Q: What does WC give for β-HgS?
A: The volume is 25.6 Å³/atom.
As measured, it has a volume of 25.05 Å³/atom (diffraction).

Q: What does SevenNet-l3i5 (machine-learned potential) give for rhombohedral TiHfAlCuO6 (R3, rhombohedral)?
A: The volume is 10.5 Å³/atom.

Task: estimate the PET-MAD-S 1.6 (machine-learned potential) result for hexagonal WO3 (P6/mmm, hexagonal).
Answer: volume 14.9 Å³/atom
In the lab, it shows a volume of 14.99 Å³/atom (diffraction).

Task: estimate the revPBE result for WMoS6 (P4/mmm).
Answer: volume 26.0 Å³/atom

Task: estimate the PBE result for hexagonal Pd6GeSi2 (P-6, hexagonal) (uniaxially strained by +2% along [0001]).
Answer: volume 14.9 Å³/atom

Q: What does SevenNet-0 (machine-learned potential) give for rhombohedral Mg2GeSiO6 (R3, rhombohedral) (+1% biaxial strain parallel to (0001))?
A: The volume is 9.7 Å³/atom.

Q: What does EAM (force field) give for hexagonal CuTi (P-6m2, hexagonal) (at p = 7.5 GPa) (remark: doubtful: it relaxed to a cell whose proportions differ from the given one's by over 8%)?
A: The volume is 14.1 Å³/atom.
In experiments on CuTi (P4/mmm) at ambient pressure, the volume is 14.08 Å³/atom (diffraction).

Task: estimate the PBE result for CdZnS2 (P-4m2) (P-4m2 order).
Answer: volume 23.0 Å³/atom

Task: estimate the rSCAN result for hexagonal TaGe (P6_3/mmc, hexagonal).
Answer: volume 21.8 Å³/atom

Task: estimate the LDA result for rock-salt PbSe (Fm-3m).
Answer: volume 27.0 Å³/atom
Experimentally, PbSe (Fm-3m) has a volume of 28.67 Å³/atom (298 K, diffraction).

Task: estimate the PBE result for Na2TaNbO6 (R3) (-1.5% biaxial strain in the (0001) plane).
Answer: volume 12.0 Å³/atom

Task: estimate the PBE result for tetragonal Ni6GeSi (P4/mmm, tetragonal) (-1% biaxial strain parallel to (001)).
Answer: volume 11.0 Å³/atom

Task: estimate the PBEsol result for tetragonal HfO2 (I4/m, tetragonal).
Answer: volume 14.0 Å³/atom
In the lab, HfO2 (P21/c) shows a volume of 11.53 Å³/atom (diffraction).

Task: estimate the PBE result for orthorhombic RhFeLaGe4 (Pnma, orthorhombic).
Answer: volume 17.8 Å³/atom

Task: estimate the AM05 result for cubic diamond (C).
Answer: volume 5.6 Å³/atom
Experimentally, it has a volume of 5.67 Å³/atom (323 K, diffraction).

Q: What does PBEsol give for orthorhombic VNb2TaO10 (Amm2, orthorhombic)?
A: The volume is 16.3 Å³/atom.

Q: What does TPSS give for bcc Mo (at p = 20 GPa)?
A: The volume is 14.7 Å³/atom.
In the lab, Mo (Im-3m) at ambient pressure shows a volume of 15.59 Å³/atom (diffraction).

Q: What does GFN1-xTB (tight binding) give for rock-salt VC (Fm-3m)?
A: The volume is 8.8 Å³/atom.
In experiments on it, the volume is 9.14 Å³/atom (diffraction).

Task: estimate the PBEsol result for CdSnSSe (Amm2) (at 6 GPa).
Answer: volume 20.8 Å³/atom

Task: estimate the PET-OMAD-S (machine-learned potential) result for tetragonal TaHfPb2O6 (P4/mmm, tetragonal) (+0.5% biaxial strain parallel to (001)).
Answer: volume 13.6 Å³/atom

Task: estimate the MACE-MPA-0 (machine-learned potential) result for orthorhombic ZrGe3O8 (Cmmm, orthorhombic).
Answer: volume 10.6 Å³/atom

Q: What does PBE give for rhombohedral MoHfCN (R3m, rhombohedral)?
A: The volume is 11.2 Å³/atom.

Q: What does PBEsol give for trigonal Hf2Si4CGe5 (P3m1, trigonal)?
A: The volume is 19.0 Å³/atom.

Q: What does MACE-MPA-0 (machine-learned potential) give for cubic Ni2MnFe (F-43m, cubic) (remark: not the ground state)?
A: The volume is 11.5 Å³/atom.

Q: What does PBEsol give for trigonal AlIn2As3 (P3m1, trigonal) (uniaxially strained by -2% along [1-100])?
A: The volume is 26.0 Å³/atom.

Q: What does SevenNet-l3i5+D3(BJ) (machine-learned potential) give for tetragonal ZrHfGe2O8 (I-4, tetragonal) (+3% biaxial strain parallel to (001))?
A: The volume is 10.9 Å³/atom.

Task: estimate the PBE result for B20 CoSi (P2_13, cubic) (at p = 2 GPa).
Answer: volume 10.8 Å³/atom

Q: What does PBE give for orthorhombic TaLaO4?
A: The volume is 14.1 Å³/atom.
In experiments on TaLaO4 (Cmc21), the volume is 13.63 Å³/atom (diffraction).

Task: estimate the PBE result for CO2 (P6422).
Answer: volume 8.3 Å³/atom
Experiment gives CO2 (Pa-3) a volume of 14.82 Å³/atom (150 K, diffraction).

Q: What does PBEsol give for cubic Fe (Fm-3m, cubic)?
A: The volume is 9.9 Å³/atom.
When it is measured, the volume is 11.58 Å³/atom (diffraction).

Q: What does PBE give for hexagonal AlGaIn2O6 (P-6m2, hexagonal) (uniaxially strained by +2% along [0001])?
A: The volume is 11.7 Å³/atom.

Task: estimate the r2SCAN result for Hf5CuSn3 (P63/mcm).
Answer: volume 20.4 Å³/atom